Formula  Space group  System  Functional  Remark  Result  experiment
CoPtPdNi  No. 47  -  PET-OMat-S (machine-learned potential)  -  average volume per atom 13.3 Å³ per atom  -
beta-AgMgSb  P4/nmm  -  LDA  -  elastic stiffness coefficient c33 117.1 GPa; elastic stiffness coefficient c44 7.64 GPa; Poisson's ratio from the Hill-averaged bulk and shear moduli 0.389; longitudinal sound speed in the polycrystalline material 3.621 km s⁻¹; transverse elastic wave velocity in the polycrystal 1.546 km s⁻¹; θD from elastic constants 188.1 K  AgMgSb (I-4c2): transverse speed of sound 1.715 km/s; AgMgSb (phase not stated): longitudinal speed of sound 3708 m/s (polycrystal)
CuSnO2  -  two-dimensional structure, strained +1.5% along both in-plane axes  PW91  doubtful  electronic DOS in a window of about ±0.2 eV centered on the Fermi energy 0.269 states/eV per atom  -
YScGaN3  No. 8  -  PET-OMat-S (machine-learned potential)  -  average volume per atom 12.3 Å³ per atom  -
IrCo3GeSi3  No. 146  7.5 GPa  PBE  -  frequency of the lowest Γ-point optical mode (negative values denote imaginary frequencies) 142.1 cm-1  -
PdZnPb8  No. 21  (010) in-plane biaxial strain of +2.4%  PBEsol  -  longest Pb–X distance (X = first-shell neighbor) 3.052 Å; strain perpendicular to the (010) plane -2.993 %  -
TiSiC2  No. 156  P3m1 configuration, 38% heteroatomic pairs  SevenNet-l3i5 (machine-learned potential)  -  average volume per atom 11.8 Å³ per atom  -
NbCrMo  P3m1  on the lattice of NbWMo  revPBE  -  calculated band gap Eg 0.00 eV  -
Ca2TiSiO6  No. 225  -  MACE-MPA-0+D3(BJ) (machine-learned potential)  -  average volume per atom 10.2 Å³ per atom  volume 10.17 Å³/atom (diffraction)
SnGeS2  -  sheet, +1.5% uniaxial strain in its plane, at right angles to a shortest lattice vector, other dimensions held  LDA  -  ionization potential (IP) 5.18 eV  -
ZrTiN2Cl2  Pmm2  -  PBE+D3(BJ)  -  average volume per atom 18.0 Å³ per atom  -
copper(I) sulfide  No. 224  -  PBEsol  -  calculated band gap Eg 1.30 eV  Cu2S (phase not stated): band gap 1.2 eV (0 K)
Sn3GeO8  Immm  -  r2SCAN  -  longest Ge–X distance (X = first-shell neighbor) 1.965 Å  -
In4GaN2As3  R3m  -  PET-MAD-S 1.6 (machine-learned potential)  without LO-TO splitting  highest optical phonon frequency at Γ 579 cm-1  -
ordered Ge0.1Si0.9  No. 82  -  HSE06@PBE  -  calculated minimum direct band gap 1.853 eV  -
EuZnGe  No. 71  -  PBEsol  -  a 4.254 Å; b 7.436 Å; c 8.100 Å; theoretical density 7.516 g/cm³; average nearest-neighbour interatomic distance 2.698 Å  -
ordered Zn0.5Cd0.5Ga0.5Al1.5O4  No. 160  (0001) in-plane biaxial strain of +1.5%  MACE-MPA-0 (machine-learned potential)  without LO-TO splitting  highest optical phonon frequency at Γ 740 cm-1  -
InCuGa2O4  No. 187  -  r2SCAN  -  ΔHf -1.58 eV/atom  -
CuSn4  No. 68  -  PBE+rVV10L  doubtful  electronic DOS in a window of about ±0.2 eV centered on the Fermi energy 0.429 states/eV per atom  -
ordered Ga0.125Al0.875N  No. 8  7.5 GPa  PBEsol  -  electron effective mass 0.31 m_e  -
TiNb2CN2  P-3m1  -  MACE-MPA-0 (machine-learned potential)  -  Voigt–Reuss–Hill shear modulus 136.3 GPa; Hill Young's modulus EH 354.7 GPa; elastic stiffness coefficient c11 462.8 GPa; elastic stiffness coefficient c12 208.9 GPa; elastic stiffness coefficient c13 219.1 GPa; elastic stiffness coefficient c33 449.4 GPa  -
AgHgH3  Pm-3m  -  PBEsol  -  electronic DOS in a window of about ±0.2 eV centered on the Fermi energy 0.204 states/eV per atom; elastic stiffness coefficient c11 86.72 GPa; elastic stiffness coefficient c12 63.75 GPa; elastic stiffness coefficient c44 -25.89 GPa  -
Ni2ZrGeN4  No. 8  in the Pb2ZrGeN4 lattice  PBEsol  -  total magnetic moment per atom 0.05 μ_B/atom  -
chalcopyrite cadmium silicon arsenide  -  -  HSE06@PBE  -  calculated minimum direct band gap 1.336 eV  band gap 1.6 eV